First-principles data

When orthorhombic MgBa2S3 (Immm) is calculated with HSE06 hybrid DFT (remark: doubtful: it includes the strain energy of another functional's geometry), the E_form is -1.88 eV per atom.

We ran GGA-PBEsol on monoclinic Mg2Sr3BaAs4 (Cm) (-0.75% [001] uniaxial strain) (remark: doubtful) and found that its static relative permittivity is 16.1.

We ran EAM (force field) on orthorhombic PtPd3Fe4 (C222) and found that its mean atomic volume is 13.1 Å3/atom.

We ran r2SCAN meta-GGA on cubic Sr3PBr3 (Pm-3m) and found that its mean atomic volume is 34.1 Å3/atom.

When tetragonal MgZnRh2 (P4/mmm) is calculated with SCAN, the mean atomic volume is 13.8 Å3/atom.

When monoclinic GaAl2Zr6C3 (C2/m) is calculated with r2SCAN meta-GGA, the density is 5.699 g/cm3, the mean distance to the closest neighbouring atom is 2.476 angstrom, the lattice constant a is 5.753 angstrom, the unit-cell parameter b is 9.962 angstrom, the lattice constant c is 7.441 angstrom and the angle β between the conventional lattice vectors a and c is 104.9 degrees.

When monoclinic CdBeSe2 (Cm) (at 0.5 GPa) is calculated with r2SCAN meta-GGA, the static relative permittivity is 9.4.

We ran PET-OMat-S (machine-learned potential) on Cd2MnS3 (P63mc) (remark: not the ground state) and found that its softest optical mode frequency at q = 0 (negative if unstable) is 24.65 cm⁻¹.

We ran HSE06 hybrid DFT on orthorhombic B2NP (Pmn21) and found that its calculated energy band gap is 1.08 eV.

When monoclinic CaK2Br4 (C2/m) is calculated with HSE06 hybrid DFT, the calculated energy band gap is 5.38 eV.

We ran HSE06 hybrid DFT on SrPt2ZnAl (I-4m2) and found that its near-Fermi-level density of states (DOS, window half-width ≈ 0.2 eV) is 0.322 states/eV per atom.

We ran GGA-PBEsol on rhombohedral GaMo2C (R3m) and found that its near-Fermi-level density of states (DOS, window half-width ≈ 0.2 eV) is 0.520 states/eV per atom, its average band velocity magnitude at E_F is 4.604 10⁵ m/s, its VRH shear modulus G is 120.7 GPa, its isotropic Young's modulus in the Voigt–Reuss–Hill (VRH) scheme is 304.8 GPa, its elastic tensor component C11 is 351.3 GPa and its elastic tensor component C12 is 107.3 GPa.

When Ni4SnSiO8 (F-43m) is calculated with HSE06 hybrid DFT, the maximum site-projected spin moment is 1.733 μB.

When NbRhPtZn (I-4m2) is calculated with r2SCAN meta-GGA, the product of resistivity and electron mean free path in the ab plane is 36.16 10⁻¹⁶ Ω m² and the ρ_0 × λ (∥ c) is 15.61 10⁻¹⁶ Ω m².

When tetragonal WSrS4 (I41/a) is calculated with mBEEF, the harmonic mean of the directional hole effective masses is 1.750 m₀.

When tetragonal BiGa2Co4Nb4Sb (I-4) is calculated with HSEsol, the calculated energy band gap is 1.31 eV.

We ran GGA-PBEsol on LaYO3 (P-3m1) (2 + 2 superlattice) and found that its calculated energy band gap is 3.86 eV.

We ran r2SCAN meta-GGA on tetragonal PdIr2Si2 (P4/mbm) (same cell size and shape as Co2PdSi2) and found that its resistivity ρ at 300 K is 9.7 μΩ·cm.

We ran r2SCAN meta-GGA on SrSn4Se2S3 (Immm) and found that its density is 5.123 g/cm3, its mean distance to the closest neighbouring atom is 2.948 angstrom, its lattice constant a is 4.220 angstrom, its unit-cell parameter b is 5.948 angstrom, its lattice constant c is 21.09 angstrom and its mean bond length between the Sn site and its 6 nearest neighbours is 2.967 angstrom.

When HfZrGe2O8 (I-4m2) is calculated with DFT-LDA, the conduction-band effective mass is 0.50 m₀.

We ran HISS on monoclinic Zn10TiZr (C2/m) and found that its S-wave velocity of the polycrystalline material is 2.762 km s⁻¹ and its θ_D from elastic constants is 367.2 K.

When monoclinic Cd3ZnMg2Se2Te4 (C2) is calculated with DFT-LDA, the harmonic mean of the directional hole effective masses is 0.213 m₀.

When tetragonal Pt4Cu (I4/m) is calculated with BLYP (remark: doubtful: it includes the strain energy of another functional's geometry), the E_form is -0.01 eV per atom.

When tetragonal PbMgCs2Se4 (I-42m) is calculated with r2SCAN meta-GGA, the E_form is -1.07 eV per atom.

When trigonal LiGeP (P3m1) is calculated with GGA-PBEsol, the softest optical mode frequency at q = 0 (negative if unstable) is 143.5 cm⁻¹, the mean clamped-ion dielectric constant is 12.20 and the mean long-wavelength refractive index is 3.492.

When trigonal HgPb2SSe2 (P3m1) is calculated with DFT-LDA, the mean atomic volume is 32.5 Å3/atom.

We ran MACE-MPA-0 (machine-learned potential) on cubic LuKCs2Cl6 (Fm-3m) and found that its mean atomic volume is 35.5 Å3/atom.

We ran HSEsol on tetragonal AlW (P4/mmm) (same cell size and shape as TiAl) and found that its calculated energy band gap is 0.00 eV.

In the lab, MgTe (P63mc) shows a volume of 32.42 Å³/atom (diffraction). We ran GGA-PBEsol on wurtzite MgTe (P63mc) and found that its mean atomic volume is 33.4 Å3/atom.

When Ca2SeTe (P-6m2) is calculated with GGA-PBEsol (remark: without LO-TO splitting), the highest optical phonon frequency at Γ is 223 cm⁻¹.

When tetragonal AuYP2 (I-4m2) is calculated with WC, the mean atomic volume is 19.7 Å3/atom.

When monoclinic Sr4BrCl7 (Pm) is calculated with PET-OMAD-S+D3(BJ) (machine-learned potential), the VRH shear modulus G is 10.86 GPa, the isotropic Young's modulus in the Voigt–Reuss–Hill (VRH) scheme is 28.65 GPa, the highest zone-center phonon frequency of the computed cell is 219.4 cm⁻¹, the SrBr2–SrCl2 mixing energy (Pnma endmembers as reference) is 6.217 meV per atom, the Poisson's ratio (Voigt–Reuss–Hill average) is 0.319 and the polycrystalline P-wave velocity is 3.517 km s⁻¹.